{"formula": "triclinic K4 Ni1 P2 S8", "sg": "P-1", "xc": "BEEF-vdW", "ΔEf [eV atom⁻¹]": -0.92}
{"formula": "Au5Sn", "sg": "R32", "experimental value": "formation enthalpy -34.8 kJ/mol, or -0.0601 eV/atom (ζ′, hcp)", "xc": "HSE06", "ΔEf [eV atom⁻¹]": -0.04}
{"formula": "tetragonal Al1 Ga2 N3", "sg": "I-4m2", "case": "-0.8% uniaxial strain parallel to [110]", "experimental value": "Al1 Ga2 N3 (alloy, P63mc): band gap 4.09 eV (film, photoluminescence peak)", "xc": "LAK", "calculated direct gap Eg,dir [eV]": 3.137}
{"formula": "K2Tl2SeS3", "sg": "Fmm2", "xc": "PBEsol", "me* [m0]": 0.27}
{"formula": "SrMgZn2H4F4", "sg": "Cmmm", "xc": "r2SCAN", "volume per atom [Å^3/atom]": 12.0}
{"formula": "rhombohedral Hf3 Se1 Te5", "sg": "R3", "case": "fixed Ti3Te5Se cell", "xc": "r2SCAN+rVV10", "lowest optical phonon frequency at Γ (imaginary shown as negative) [cm-1]": 72.42}
{"formula": "Zr6CuSn", "sg": "Pm-3", "xc": "PBEsol", "volume per atom [Å^3/atom]": 20.4}
{"formula": "triclinic Nb1 O12 Ta5 Zr2", "sg": "P1", "xc": "PBEsol", "volume per atom [Å^3/atom]": 13.8}